Calculated properties

Ba2OTe (space group P4/nmm) / HSE06 hybrid DFT / calculated band gap 2.6 eV; vs lab value: band gap 2.93 eV (single crystal, optical absorption edge)